Computed values

MACE-MPA-0 (machine-learned potential) run on GaCaN (P4/nmm, #129) finished: volume = 16 Å³ per atom; vs experiment: volume = 16.05 Å³/atom (diffraction)
DFT-PBEsol run on W3Ti2V (P4/mmm, #123) finished: bulk modulus = 219 GPa
PBEsol+D3(BJ) run on In3Ca (Pm-3m, #221) finished: calculated band gap = 0.0 eV
r2SCAN+rVV10 run on tetragonal GeP (I4mm, #107) finished: volume = 18 Å³ per atom; vs experiment: GeP (C2/m): volume = 20.75 Å³/atom (90 K, diffraction)